[HSE06] GaAlO3 (Cm), Cl substituting for O (site 1 of 9), 1 in 27: computed widest gap near the Fermi level = 4.132 eV, computed gap between filled and empty levels = 0.000 eV [lab value: GaAlO3 (alloy, R-3c): band gap = 6.45 eV (film, XPS energy-loss onset)]
[HSE06] BaMnS2O8 (P321), neutral Mn interstitial, 36-atom cell: computed widest gap near the Fermi level = 3.307 eV, computed gap between filled and empty levels = 0.489 eV, net spin moment of the cell = 18 μB, largest spin moment on one atom = 4.260 μB
[HSE06] orthorhombic MgCaGe (No. 62), substitutional phosphorus impurity at the germanium site (P_Ge), 1 of 8 replaced: computed widest gap near the Fermi level = 0.323 eV, computed gap between filled and empty levels = 0.000 eV
[DSH] monoclinic ordered In0.5Al0.5P (No. 8): computed widest gap near the Fermi level = 2.457 eV, computed gap between filled and empty levels = 2.457 eV [lab value: In0.5Al0.5P (alloy, F-43m): smallest direct gap = 2.61 eV (film, 6e+17 carriers per cm³, p-type cladding layer in laser structure, photoreflectance)]
[RS-DDH] monoclinic TaKO3 (No. 12), substitutional titanium impurity at the tantalum site (Ti_Ta) (5-fold site), doped with 12.5% titanium: computed widest gap near the Fermi level = 4.064 eV, net spin moment of the cell = 1 μB, largest spin moment on one atom = 0.299 μB [lab value: undoped TaKO3 (perovskite, Pm-3m): band gap = 3.5 eV (approximate)]
[GW (G0W0 from r²SCAN)] monoclinic AuSrO2 (No. 12): computed widest gap near the Fermi level = 2.964 eV, computed gap between filled and empty levels = 2.964 eV
[r²SCAN+D3(BJ)-ATM] rhombohedral Zn4Cd3S3Te4 (No. 160): computed widest gap near the Fermi level = 0.341 eV, computed gap between filled and empty levels = 0.341 eV
[PBEsol] åkermanite (MgCa2Si2O7): computed widest gap near the Fermi level = 4.485 eV, computed gap between filled and empty levels = 4.485 eV [lab value: optical gap = 7.0 eV (roughly, between 10 K and room temperature, from the excitation spectra of Eu²⁺)]